Simulation summary

| compound | symmetry | system | functional | remark | result | experiment |
|---|---|---|---|---|---|---|
| Li1 O8 V3 | P21/m | - | HSE06+D3 | without LO-TO splitting | top zone-centre optical mode 1125 cm-1 | - |
| Na2Ti2Sb2O | I4/mmm | - | GGA-PBEsol | - | spin magnetic moment of Ti 0.18 Bohr magnetons | - |
| Ti2SnC MAX phase | - | - | rev-vdW-DF2 | - | elastic stiffness coefficient c33 270 GPa; elastic stiffness coefficient c44 100 GPa; elastic stiffness coefficient c66 92.2 GPa | - |
| Ta2AlC MAX phase | P63/mmc | - | rev-vdW-DF2 | - | elastic stiffness coefficient c33 332 GPa; elastic stiffness coefficient c44 155 GPa; elastic stiffness coefficient c66 113 GPa | - |
| zircon-type YCrO4 | - | - | PBE+U | - | elastic stiffness coefficient c33 289 GPa; elastic stiffness coefficient c44 46.9 GPa; elastic stiffness coefficient c66 17.0 GPa | - |
| zinc blende CdS | - | on the r2SCAN structure | AFQMC | in a supercell of 8 atoms, carried to the infinite crystal by the RPA | mean atomic volume 24.9 A^3/atom | volume 24.81 Å³/atom (diffraction) |
| NaCl-type YbS | - | - | optB88-vdW | - | lattice parameter along the a axis 5.565 angstrom | a = 5.686 Å (polycrystal, 300 K, X-ray diffraction) |
| 1T-TiSe2 | - | - | vdW-DF2 | the same as without the splitting, since it is a metal in vdW-DF2 | highest vibrational frequency at Γ including longitudinal-transverse optical splitting 252 cm-1 | - |
| Ba3 Cs2 O14 P4 | P212121 | on the r2SCAN structure | HSE | - | calculated minimum vertical gap between the valence and conduction bands 6.59 eV | - |
| orthorhombic perovskite NaMnF3 | - | - | vdW-DF3-opt2 | - | shear modulus of a randomly oriented polycrystal 26.3 GPa; isotropic modulus of elasticity E 69.6 GPa; Poisson's ratio of a randomly oriented polycrystal 0.322; elastic stiffness coefficient c11 119 GPa; elastic stiffness coefficient c12 45.4 GPa; elastic stiffness coefficient c13 54.0 GPa | - |
| Cs1 Lu7 S11 | Cmce | - | B3LYP | - | lattice parameter along the a axis 15.607 angstrom; cell length b 13.587 angstrom; c lattice constant 19.090 angstrom | a = 15.228, b = 13.357, c = 18.777 Å (293 K, diffraction, on the paper's own axes) |
| PbF2 | Fm-3m | - | r²SCAN | - | mean atomic volume 17.3 A^3/atom | volume 17.38 Å³/atom (diffraction) |
| scheelite-type NaIO4 | - | - | r2SCAN+rVV10 | - | low-frequency dielectric constant 8.1 | static permittivity 6.3 (scheelite structure, polycrystal, 298 K) |
| monoclinic SrCrO4 | - | on the r2SCAN structure | r2SCANh | - | calculated band gap E_g 3.97 eV | band gap 2.45 eV (monazite-type, optical absorption) |
| In1 P2 Se6 Tl1 | P-1 | on the r2SCAN+rVV10 structure | G0W0@r2SCAN | - | calculated minimum vertical gap between the valence and conduction bands 2.60 eV | - |
| trirutile MgTa2O6 | - | - | LDA | - | low-frequency dielectric constant 29.8 | static permittivity 30.3 (ceramic, microwave frequency) |
| half-Heusler TiCoSb | - | - | vdW-DF3-opt2 | - | sound velocity, longitudinal 5.77 km s⁻¹; transverse elastic wave velocity 3.19 km s⁻¹; Debye temperature 414 K | longitudinal speed of sound 5.691 km/s (half-Heusler, ceramic), transverse speed of sound 3.237 km/s, Debye temperature 417 K (half-Heusler, from elastic constants, sound velocity measurement) |
| rock salt RbBr | - | on the r2SCAN+rVV10 structure | QSGW | - | calculated band gap E_g 8.55 eV | band gap 7.4 eV (rocksalt) |
| rock salt EuO | - | - | revPBE+D3 | - | formation energy from the elements -2.87 eV per atom | formation enthalpy -587.4 kJ/mol (rock-salt, 298 K) |
| Mo2N | I41/amd | - | BEEF-vdW | - | B_0 292 GPa | Mo2N (phase not stated): bulk modulus 301 GPa |
| Te1 Zn1 | F-43m | - | optB86b-vdW | - | mean atomic volume 28.8 A^3/atom | volume 28.22 Å³/atom (diffraction) |
| Fe3 P1 | I-4 | - | r²SCAN | - | elastic stiffness coefficient c33 286 GPa; elastic stiffness coefficient c44 83.7 GPa; elastic stiffness coefficient c66 109 GPa | - |
| Bi1 Mg2 O6 V1 | Pnma | - | HSE | - | lattice parameter along the a axis 12.333 angstrom; cell length b 5.441 angstrom; c lattice constant 7.909 angstrom | - |
| cubic ScF3 | - | - | MS2 | - | shear modulus of a randomly oriented polycrystal 42.8 GPa; isotropic modulus of elasticity E 112 GPa; Poisson's ratio of a randomly oriented polycrystal 0.306; elastic stiffness coefficient c11 252 GPa; elastic stiffness coefficient c12 18.3 GPa; elastic stiffness coefficient c13 18.3 GPa | - |